First-principles data

[r2SCANh] TlScS2 in P63/mmc: calculated least direct gap = 2.62 eV, calculated band gap with spin-orbit coupling = 1.40 eV, density = 5.61 g/cm³, energy above competing phases = -19 meV/atom; vs measured: band gap 1.51 eV (optical)
[r2SCAN] AgCd2AlS4 in I-42m: calculated least direct gap = 1.86 eV
[HSE06] Y2ZnSe4 in Fd-3m: calculated least direct gap = 1.08 eV, calculated band gap with spin-orbit coupling = 0.93 eV
[PBE0] Ca2AlO3Cl in P4/nmm: calculated least direct gap = 7.36 eV, density = 3.17 g/cm³, energy above competing phases = 23 meV/atom
[HSE06] CaBiTaO5 in P1: calculated least direct gap = 4.44 eV, calculated band gap with spin-orbit coupling = 3.88 eV, density = 7.65 g/cm³, energy above competing phases = 26 meV/atom
[HSE06] Ga2SnTe in I-42d: calculated least direct gap = 0.68 eV, calculated band gap with spin-orbit coupling = 0.49 eV
[HSE06] Gd3Bi2O8 in Cm: calculated least direct gap = 0.82 eV
[HSE06] stannite Ag2CdGeSe4: calculated least direct gap = 0.85 eV
[r2SCAN] Cu2HgGeSe2S2 in C2: calculated least direct gap = 0.06 eV
[HSE06] LiScS2 in R-3m: calculated least direct gap = 3.64 eV, density = 2.71 g/cm³, energy above competing phases = -79 meV/atom
[HSE06] CdInSbTe in Pmn2_1: calculated least direct gap = 0.86 eV
[HSE06] MgZnS2 in Pna21: calculated least direct gap = 4.09 eV
[HSE06] matlockite-type SrClF in P4/nmm: calculated least direct gap = 7.36 eV
[HSE06] ordered NaI0.5Cl0.5 in R-3m: calculated least direct gap = 4.22 eV
[HSE06] C2N2Se in Cmce: calculated least direct gap = 4.84 eV
[HSE06] double perovskite Ba2MgWO6 in Fm-3m: calculated least direct gap = 4.39 eV, calculated band gap with spin-orbit coupling = 4.32 eV